{"formula": "Ta2NbWS8", "sg": "P3m1", "case": "V substituting for Ta (site 2 of 2), 1 in 6", "xc": "r²SCAN+rVV10", "N(E) within ~0.4 eV of EF [states/eV per atom]": 0.398, "spin polarization near the Fermi level [%]": -6.27, "net spin magnetisation per cell [Bohr magnetons]": 2.876, "largest local spin magnetic moment μ_spin [Bohr magnetons]": 1.605}
{"formula": "Tl2CuAsO4", "sg": "P21", "xc": "HSE06", "computed widest gap in the density of states around EF [eV]": 2.832, "computed ε(lowest unoccupied) − ε(highest occupied) [eV]": 2.832}
{"formula": "Cs₂SrMgBi₂", "sg": "P4̄m2", "case": "neutral strontium-on-cesium antisite (SrCs), cell size N_atoms = 24", "xc": "LDA", "remark": "doubtful", "net spin magnetisation per cell [Bohr magnetons]": 0.000, "largest local spin magnetic moment μ_spin [Bohr magnetons]": 0.000}
{"formula": "MgZn₃O₄", "sg": "Cmmm", "xc": "r2SCAN", "computed widest gap in the density of states around EF [eV]": 1.986, "computed ε(lowest unoccupied) − ε(highest occupied) [eV]": 1.986, "experiment": "MgZn3O4 (alloy, P63mc): band gap = 3.83 eV (film, optical absorption)"}
{"formula": "ZrNbW2N4", "sg": "P-6m2", "xc": "r²SCAN+SOC", "N(E) within ~0.4 eV of EF [states/eV per atom]": 0.261}
{"formula": "Sc₃Bi₂Se", "sg": "C2/m", "case": "molybdenum at the bismuth position (MoBi) (site 2 of 3), substitution level 1/12", "xc": "HSE06", "energy of substitution [eV]": 2.51}
{"formula": "Sr₃Rh₂Zn", "sg": "R3̄c", "case": "neutral zinc vacancy defect (VZn), cell size N_atoms = 24", "xc": "HSE06", "N(E) within ~0.4 eV of EF [states/eV per atom]": 0.378}
{"formula": "HfZrS₂Se₂", "sg": "Pm", "case": "2D slab, 2-layer slab", "xc": "r²SCAN+D3(BJ)", "average nearest-neighbor distance [angstrom]": 2.589, "thickness d from the bottommost to the topmost atom [angstrom]": 9.071, "average layer-to-layer distance [angstrom]": 6.048}